Simulation summary

In experiments on Rb2HfF6 (P-3m1), the volume is 17.43 Å³/atom (diffraction). Rb2HfF6 (P-3m1) was studied in DFT-r2SCAN, where its V/N equals 17.1 Å³ per atom.
NiPbBi2 (Pnma) was studied in DFT-r2SCAN, where its V/N equals 27.1 Å³ per atom.
Ta7Sb (Im-3m) was studied in DFT-r2SCAN, where its V/N equals 18.2 Å³ per atom.
Ba₄MgAu₅ (P2₁/m, #11) was studied in DFT-r2SCAN, where its V/N equals 31.0 Å³ per atom.
Within DFT-r2SCAN, BaSc2HfInCO (P4/nmm) is found to have a V/N of 20.6 Å³ per atom.
Within r2SCAN+rVV10, NaInGeSe₄ (P2₁, #4) is found to have a V/N of 29.9 Å³ per atom.
Within DFT-r2SCAN, CsRbSc6Hf8N16 (P2/m) is found to have a V/N of 12.7 Å³ per atom.
Within DFT-r2SCAN, Li₈TlBi₂GaO₁₂ (P2, #3) is found to have a V/N of 10.1 Å³ per atom.
Ge₁₁Si₅O₃₂ (Cmmm, #65) was studied in DFT-r2SCAN, where its V/N equals 8.8 Å³ per atom.
As measured, HfGe2 (Cmcm) has a volume of 18.03 Å³/atom (diffraction). Within DFT-r2SCAN, HfGe2 (P-4m2) is found to have a V/N of 18.1 Å³ per atom.
IrAsSe (Pca2₁, #29) was studied in r2SCAN+rVV10, where its V/N equals 17.6 Å³ per atom.
Within r2SCAN+rVV10, RbSbS3 (Pca21) is found to have a V/N of 29.3 Å³ per atom.